{"formula": "Mn4SnSe8", "sg": "R-3m", "case": "spins alternating (10-10) planes", "xc": "DFT (LDA)", "net spin moment [μB/atom]": 0.07}
{"formula": "RbPrSe2", "sg": "R-3m", "case": "under biaxial strain of +2.4% in the (10-10) plane, other dimensions fixed", "xc": "MACE-MPA-0 (machine-learned potential)", "energy relative to the unstrained structure [meV per atom]": 9.250, "average of the two in-plane principal stresses (tension taken as positive) [GPa]": 1.708}
{"formula": "MnCd2", "sg": "P4/mmm", "xc": "TM", "remark": "not the ground state", "average volume per atom [Å³ per atom]": 21.3}
{"formula": "V6NiBi2", "sg": "P-62m", "xc": "DFT-PBEsol", "remark": "without LO-TO splitting", "highest optical phonon frequency at Γ [cm-1]": 304}
{"formula": "B2 CoFe", "sg": "Pm-3m", "case": "uniaxially strained by +0.8% along [001]", "xc": "DFT-PBEsol", "electronic DOS in a window of about ±0.2 eV centered on the Fermi energy [states/eV per atom]": 0.826, "mean Fermi speed [10⁵ m/s]": 3.610, "spin polarization near the Fermi level [%]": -62.21, "highest spin moment of any atom [μ_B]": 2.716, "magnetocrystalline anisotropy energy (MAE, easy axis positive) [meV per atom]": 0.009, "K_MCA (> 0 for an easy axis) [MJ/m³]": 0.135, "experiment": "unstrained Fe0.5Co0.5 (alloy): magnetic anisotropy constant -0.0068 MJ/m³ (293 K, K1; composition in %); unstrained CoFe (Pm-3m): ordered moment 2.9 μB (for Fe, ordered alloy, neutron diffraction and magnetometer)"}
{"formula": "Au2CuIn2", "sg": "C2/m", "xc": "MN15-L", "calculated E_gap [eV]": 0.00}
{"formula": "W4C3", "sg": "R-3m", "case": "lattice parameters set to V4C3 values", "xc": "MACE-MPA-0 (machine-learned potential)", "bulk modulus [GPa]": 730}
{"formula": "calcium carbonate", "sg": "R32", "xc": "MGGAC", "calculated smallest valence-to-conduction band gap at the same k-point [eV]": 6.417}
{"formula": "Ta2GaC MAX phase", "sg": "P63/mmc", "xc": "SG4", "average volume per atom [Å³ per atom]": 14.0}
{"formula": "TaNb2Co2Al7", "sg": "Cm", "xc": "DFT-PBEsol", "formation enthalpy [eV per atom]": -0.24}
{"formula": "GaAs5Se6Te3", "sg": "P3m1", "xc": "rev-vdW-DF2", "average volume per atom [Å³ per atom]": 24.5}
{"formula": "MgZrPd2", "sg": "I-4m2", "xc": "DFT-HSE06", "calculated E_gap [eV]": 0.00}
{"formula": "ordered Ga0.2In0.8As0.2Sb0.8", "sg": "Cm", "xc": "HSE12s", "calculated smallest valence-to-conduction band gap at the same k-point [eV]": 0.304}
{"formula": "Ag6Au2In", "sg": "Immm", "xc": "SOGGA", "calculated E_gap [eV]": 0.00}
{"formula": "Y4SeO2", "sg": "R-3m", "case": "(11-20) plane strained biaxially by +1%", "xc": "r2SCAN+SOC", "electronic DOS in a window of about ±0.2 eV centered on the Fermi energy [states/eV per atom]": 0.434}
{"formula": "calcium pyroniobate", "sg": "P21", "xc": "r2SCAN+D3(BJ)-ATM", "lowest optical-branch frequency at the BZ center (negative for an imaginary mode) [cm-1]": 62.54, "direction-averaged optical dielectric constant": 4.477, "mean long-wavelength refractive index": 2.116, "experiment": "refractive index 2.16 (single crystal, middle principal value)"}
{"formula": "Sc2AsSe", "sg": "Pmmn", "xc": "DFT-r2SCAN", "bulk modulus [GPa]": 87}
{"formula": "ZnGa2SnO6", "sg": "R3", "xc": "DFT-r2SCAN", "formation enthalpy [eV per atom]": -1.91}
{"formula": "Ti6MoCu", "sg": "Pmmm", "xc": "MACE-MPA-0 (machine-learned potential)", "remark": "without LO-TO splitting", "highest optical phonon frequency at Γ [cm-1]": 235}
{"formula": "HfPt7", "sg": "I4/mmm", "xc": "MACE-MPA-0 (machine-learned potential)", "formation enthalpy [eV per atom]": -0.57}
{"formula": "copper iron disulfide", "sg": "P-4m2", "xc": "r2SCAN+SOC", "remark": "doubtful", "calculated E_gap [eV]": 0.00, "experiment": "CuFeS2 (chalcopyrite, I-42d): band gap 0.53 eV"}
{"formula": "MgRh6Pd", "sg": "C2/m", "xc": "PET-OMat-S (machine-learned potential)", "remark": "without LO-TO splitting", "highest optical phonon frequency at Γ [cm-1]": 312}
{"formula": "PoSe2", "sg": "C2/m", "xc": "r2SCAN+rVV10", "remark": "doubtful", "electron band mass [m_e]": 0.17}
{"formula": "NbNi4", "sg": "R-3m", "xc": "DFT-r2SCAN", "bulk modulus [GPa]": 189}
{"formula": "CdGaSbSe", "sg": "R3m", "xc": "DFT-r2SCAN", "cell length a [Å]": 4.329, "length of lattice vector c [Å]": 21.35, "density [g/cc]": 5.505, "average nearest-neighbor distance ⟨d_NN⟩ [Å]": 2.566}
{"formula": "C12H14Cl2P2O8", "sg": "P-1", "xc": "HSE06+D3(BJ)", "calculated E_gap [eV]": 4.18}
{"formula": "C8H18N2Te4", "sg": "C2/m", "case": "-1.5% biaxial strain in the (100) plane", "xc": "r2SCAN+D3(BJ)", "average volume per atom [Å³ per atom]": 13.7}
{"formula": "Ba2MnB2O6", "sg": "C2/m", "case": "opposite spins on successive (001) layers", "xc": "MS1", "net spin moment [μB/atom]": 0.00}
{"formula": "Zr4NiPt3Ge4", "sg": "Pm", "case": "+1.5% uniaxial strain along [010]", "xc": "DFT-r2SCAN", "cell length a [Å]": 6.632, "b [Å]": 4.016, "length of lattice vector c [Å]": 7.591, "density [g/cc]": 10.67, "average nearest-neighbor distance ⟨d_NN⟩ [Å]": 2.592, "minimum distance from Pt to its nearest neighbors [Å]": 2.519}
{"formula": "SrPbCu4O6", "sg": "C2/m", "case": "uniaxially strained by -4.5% along [100]", "xc": "DFT-r2SCAN", "longest center-to-vertex distance in the Sr coordination polyhedron [Å]": 2.671, "mean ε_trans [%]": 1.672}
{"formula": "Sc2Se3", "sg": "Fddd", "case": "+3% uniaxial strain along [001]", "xc": "DFT-r2SCAN", "cell length a [Å]": 7.660, "b [Å]": 10.85, "length of lattice vector c [Å]": 23.80, "density [g/cc]": 4.388, "average nearest-neighbor distance ⟨d_NN⟩ [Å]": 2.694, "minimum distance from Se to its nearest neighbors [Å]": 2.685, "experiment": "Sc2Se3 (Fddd): a = 7.668, b = 10.846 Å (diffraction cell quoted from ICSD 651804, on the paper's own axes); unstrained Sc2Se3 (Sc2S3 type, orthorhombic, Fddd): density 4.55 g/cm³ (298 K)"}
{"formula": "CsInI3", "sg": "R-3", "xc": "SevenNet-l3i5 (machine-learned potential)", "elastic modulus C44 [GPa]": 5.08, "Poisson's ratio ν_H in the Hill approximation": 0.316, "speed of sound (longitudinal, polycrystalline) [km s⁻¹]": 1.814, "v_t (polycrystal) [km s⁻¹]": 0.942, "elastic-constant Debye temperature T_D [K]": 85.64}